DFT-PBEsol run on UFeS3 (Cmcm), +1.6% uniaxial strain along [001] finished: net magnetization = 0.40 μB per atom
DFT-r2SCAN run on rhombohedral Cd2Zn2STe3 (R3m) finished: electron effective mass m* = 0.12 mₑ
vdW-DF2 run on rhombohedral NiMoF6 (R-3) finished: E_form = -2.51 eV atom⁻¹
DFT-PBEsol run on trigonal V6CO2 (P-31m) finished: E_form = -1.11 eV atom⁻¹
SevenNet-l3i5 (machine-learned potential) run on triclinic V9O17 (P-1), biaxially strained by +0.75% in the (001) plane finished: average volume per atom = 10.6 Å³ per atom; vs lab value: unstrained V9O17 (P-1): volume 9.96 Å³/atom (diffraction)
DFT-PBEsol run on orthorhombic Ti2In3 (Fdd2) finished: average volume per atom = 19.4 Å³ per atom
DFT-r2SCAN run on monoclinic NiVO4 (P2/c), under 4.5 GPa pressure finished: cell length a = 4.273 angstrom, b lattice parameter = 5.337 angstrom, cell parameter along the c axis = 4.769 angstrom, ρ = 5.303 g/cm^3, avg. NN distance r_NN = 1.819 angstrom, smallest first-neighbour distance of oxygen = 1.776 angstrom
DFT-r2SCAN run on rhombohedral SrZnAsH (R-3m), in the unit cell of CaZnAsH finished: avg. NN distance r_NN = 2.147 angstrom, average Sr-site bond length (6 nearest neighbors) = 2.741 angstrom
optPBE-vdW run on Zr4CuIn3 (P4/mmm) finished: average volume per atom = 21.1 Å³ per atom
DFT-HSE06 run on monoclinic HgWO4 (C2/c) finished: average volume per atom = 15.0 Å³ per atom; vs lab value: volume 13.47 Å³/atom (295 K, diffraction)
DFT-r2SCAN run on monoclinic MgAu2SiS2Se2 (C2) finished: G_Hill = 11.77 GPa, VRH-averaged elastic modulus E = 30.67 GPa, ν_H = 0.303, longitudinal acoustic velocity (polycrystalline average) = 2.663 km s⁻¹, transverse sound velocity v_t of the polycrystalline aggregate = 1.415 km s⁻¹
PET-OMAD-S (machine-learned potential) run on monoclinic K4TlInCl6 (C2/m), biaxially strained by +0.5% in the (010) plane finished: average volume per atom = 30.9 Å³ per atom
rev-vdW-DF2 run on monoclinic HfSn4S8Se2 (C2/m), biaxially strained by +1.5% in the (001) plane finished: E_strain = 2.331 meV atom⁻¹, ⟨σ_∥⟩ (tension positive) = 1.069 GPa
HSE06+D3(BJ) run on WSeTe (P-3m1) (remark: doubtful: it includes the strain energy of another functional's geometry) finished: E_form = -0.33 eV atom⁻¹
PET-OMat-S (machine-learned potential) run on RhCu5 (C2/m) finished: wavenumber of the lowest-lying optical phonon at the Brillouin zone centre (negative if imaginary) = 124.8 cm^-1
DFT-HSE06 run on cubic perovskite LaTiO3, under 8 GPa pressure finished: density of electronic states g(E) within roughly 0.2 eV on either side of the Fermi level = 0.229 states/eV per atom
DFT-r2SCAN run on monoclinic NaAgMnTe2 (Cm), under 1 GPa pressure finished: largest Mn–ligand distance in the first coordination shell = 3.134 angstrom, volumetric strain = -3.222 %
SevenNet-l3i5 (machine-learned potential) run on wolframite-type MnMoO4 (remark: not the ground state) finished: average volume per atom = 12.0 Å³ per atom; vs lab value: MnMoO4 (C2/m): volume 14.23 Å³/atom (diffraction)
DFT-PBEsol run on monoclinic Cd4S3Se (Pm) finished: calculated band gap = 0.85 eV
DFT-r2SCAN run on MgIr2Pb2 (Pmmn), on the lattice of MgIr2Sn2 finished: calculated band gap = 0.00 eV
DFT-PBEsol run on rhombohedral Ga4AlAsN6 (R3) (remark: doubtful: the cell is unstable against strain in DFT) finished: C44 = 67.24 GPa, ν_H = 0.362, longitudinal acoustic velocity (polycrystalline average) = 6.610 km s⁻¹, transverse sound velocity v_t of the polycrystalline aggregate = 3.070 km s⁻¹, Debye temperature Θ_D from the average sound velocity = 452.6 K
DFT-r2SCAN run on orthorhombic Rb2Ag2HfO4 (C222) finished: electron effective mass m* = 0.44 mₑ
RPA@r²SCAN run on monoclinic Ti3Si4 (C2/m) finished: E_form = -0.25 eV atom⁻¹
MACE-MPA-0 (machine-learned potential) run on orthorhombic Rb2SiSb2 (Ibam), biaxially strained by -0.5% in the (010) plane finished: E_strain = 0.242 meV atom⁻¹, ⟨σ_∥⟩ (tension positive) = -0.199 GPa
DFT-r2SCAN run on Ba2AgNiSb2 (P-6m2) finished: average volume per atom = 30.2 Å³ per atom
DFT-PBEsol run on orthorhombic Mn3Sn2 (Pnma), biaxially strained by -1.5% in the (001) plane finished: average volume per atom = 15.5 Å³ per atom
DFT-r2SCAN run on tetragonal Mg2Pb2SnSe5 (I4/mmm), under 2 GPa pressure finished: average volume per atom = 25.0 Å³ per atom
DFT-HSE06 run on triclinic Li4Tl2Al2Se3S5 (P1) finished: calculated band gap = 2.72 eV
r²SCAN+rVV10 run on tetragonal CaNb2In4 (I4/mmm) finished: density of electronic states g(E) within roughly 0.2 eV on either side of the Fermi level = 0.555 states/eV per atom
r²SCAN+rVV10 run on orthorhombic ZrSnTe10 (Amm2) finished: cell length a = 14.11 angstrom, b lattice parameter = 3.944 angstrom, cell parameter along the c axis = 15.04 angstrom, ρ = 5.899 g/cm^3, avg. NN distance r_NN = 2.877 angstrom, smallest first-neighbour distance of tellurium = 2.728 angstrom
DFT-HSE06 run on cubic Au2Sn3Pb (Pn-3m) finished: average volume per atom = 26.0 Å³ per atom
DFT-PBEsol run on Cu2SiS2Te (Imm2) finished: average volume per atom = 19.7 Å³ per atom